With r²SCAN, we obtain for a Mg2TeO5(0 1 0) slab [Cmcm] a surface energy of 0.90 J m-2.

With r²SCAN, we obtain for Zr2PSe2 [R-3m] a shear modulus of 25 GPa and an E-modulus of 61 GPa.

Experiment gives FeNi2 (alloy, Fm-3m) a saturation moment per atom of 1.444 μB (2 K, SQUID). With r²SCAN, we obtain for FeNi2 [Immm] a largest atomic magnetic moment of 3.03 Bohr magnetons, a μ_0M_s of 1.50 T, a spin polarization ratio at the Fermi energy (absolute value) of 55 % and an energy gain of the FM state over the most stable alternative spin configuration of 61 meV per magnetic atom.

Calculations on Al8C32AsN15H32Br24 [P1] with r²SCAN+D4 yield a formation energy per atom of -0.38 eV/atom.

Calculations on luzonite-type In0.25Ga0.75N with r²SCANh yield a net spin moment of 0.00 μ_B/atom.

With r²SCAN, from the Fermi surface, we obtain for MnCo7 [Fm-3m] a directionally averaged Drude plasma energy of 5.98 eV.

With r²SCAN, we obtain for ThCu4Au [F-43m] a shear modulus of 44 GPa and an E-modulus of 120 GPa.

Calculations on Sb2AsS2 [C2/m] with G0W0 from r²SCAN (with r²SCAN's spin-orbit coupling added) yield a computed Eg^dir (G0W0+SOC) of 0.81 eV and a computed direct QP gap minus fundamental QP gap (G_0W_0, SOC included) of 0.19 eV.